Benchmark for C7H10O5 (P1)

Volume. Calculations give 9.105 Å³/atom with BEEF-vdW, 9.359 Å³/atom with MACE-MPA-0+D3(BJ) (machine-learned potential), 8.341 Å³/atom with rVV10 and 8.25 Å³/atom with r2SCAN+rVV10. In the lab it is 8.71 Å³/atom (100 K, diffraction).